PbSe2 (lead diselenide) (Pa-3), (110)-oriented surface, d_slab = 10.1 Å
functional: HSE12
VBM depth below vacuum: 4.8 eV

LiLuTe2 (R-3m)
functional: MS-PBEl
remark: doubtful: it includes the strain energy of another functional's geometry
formation energy per atom: -1.3 eV atom⁻¹

Cu2Y3Zn4, (001) slab, ~8 Å thick, indexed on the ordered crystal's axes, outermost Y replaced by La
functional: HSE
WF: 3.2 eV

CoCuPdPt (P4mm), Ga substitutional on Cu, 1-in-8 replacement
functional: r2SCAN+rVV10
DOS within ~0.4 eV of E_F: 0.667 states/eV per atom
spin polarization P close to the Fermi level: -52.65 %
total spin moment per cell: 20.65 μ_B
maximum atom-resolved spin moment: 2.226 μ_B

zinc-blende beryllium oxide, (110)-oriented surface, d_slab = 5.4 Å
functional: r²SCAN
computed smallest direct gap: 6.338 eV
lab value: bulk BeO (P63mc): band gap 10.6 eV

Ca2LaAg2Ge2, (11-20) film, about 11 Å thick (on the ordered crystal's own axes)
functional: mBEEF
DOS within ~0.2 eV of E_F: 0.444 states/eV per atom

Bi2STe2 (P-1)
functional: HSE
computed widest band gap in the vicinity of the Fermi level: 0.537 eV
computed energy separation between the highest filled and lowest empty states: 0.537 eV
lab value: Bi2STe2 (R-3m): band gap 0.22 eV (polycrystal, from the Seebeck coefficient against temperature)

CsCu4S3 (P4/mmm), Mn substitutional on Cu, 1-in-16 replacement
functional: HSE
remark: doubtful
ΔE_sub: -1.9 eV

Ge2Ni2PdPtSi2 (I4mm)
functional: PET-OMat-S (machine-learned potential)
polycrystalline shear modulus in the Voigt-Reuss-Hill approximation: 43.87 GPa
Hill-averaged Young's modulus: 119.5 GPa
Γ-point frequency of the computational cell's topmost phonon branch: 384.8 cm-1
alloy formation enthalpy from the Pmm2 parent compounds PtNi3Ge2Si2 and PtPd3Ge2Si2: 21.22 meV atom⁻¹
Poisson's ratio (Hill): 0.362
longitudinal sound speed in the polycrystalline material: 4.703 km s⁻¹

Cu2Ti (P6/mmm), Nb substitutional on Ti, 1-in-9 replacement
functional: HSE
DOS within ~0.4 eV of E_F: 0.500 states/eV per atom

Al2Ni3Pt4 (C2/m), Pd substitutional on Pt (next to 4 Al, 4 Ni and 4 Pt), 1-in-16 replacement
functional: mBEEF
remark: doubtful: it includes the strain energy of another functional's geometry
ΔE_sub: 0.2 eV

CoCu3Ni (R3m), (11-20)-oriented surface, d_slab = 5.0 Å
functional: HSE
computed bandgap: 0.0 eV

Cu7BiO12 (Im-3), neutral C interstitial, 40-atom cell
functional: GGA-PBEsol
DOS within ~0.4 eV of E_F: 0.432 states/eV per atom

GeInS3 (P-31m), two-dimensional (2D) nanosheet, thickness 1 layer
functional: HSE06+D3
cleavage energy: 0.2 J/m²

Au2Zr (I4/mmm), (100)-oriented surface, d_slab = 7.1 Å
functional: r²SCAN
DOS within ~0.2 eV of E_F: 0.760 states/eV per atom

Al3GaIn3N7 (R3m), C substitutional on N (site 3 of 7), 1-in-21 replacement
functional: DFT-LDA
remark: doubtful
total spin moment per cell: 0.202 μ_B
maximum atom-resolved spin moment: 0.023 μ_B

CrGa2Ir (Fm-3m), (110)-oriented surface, d_slab = 10.7 Å
functional: DFT-LDA
DOS within ~0.2 eV of E_F: 0.456 states/eV per atom
spin polarization P close to the Fermi level: -7.97 %
maximum atom-resolved spin moment: 3.149 μ_B

K2GeF6 (potassium hexafluorogermanate) (P-3m1), neutral O at an interstitial site, pure-element reservoirs, 27-atom supercell
functional: GGA-PBEsol
formation energy E_f: 2.6 eV

CN3Nb8 (P-3m1), neutral C vacancy, supercell size: 48 atoms
functional: HSE
DOS within ~0.4 eV of E_F: 0.396 states/eV per atom

ilmenite-type magnesium titanate, Cr substitutional on Ti, 1-in-8 replacement
functional: r²SCAN
total spin moment per cell: 2 μ_B
maximum atom-resolved spin moment: 1.731 μ_B

GaHf3Sb2Zr3 (P-62m)
functional: vdW-DF2
formation energy per atom: -0.4 eV atom⁻¹

GeLaRh (C2/m), (001)-oriented surface, d_slab = 5.2 Å
functional: HSE
computed bandgap: 0.0 eV

Ti2Co (I4/mcm), (100) surface, 8.7 Å film
functional: r²SCAN
WF: 2.8 eV

VSe2 (vanadium diselenide), two-dimensional (2D) nanosheet
functional: r²SCAN
cell parameter a: 3.347 Å
thickness d from the bottommost to the topmost atom: 3.162 Å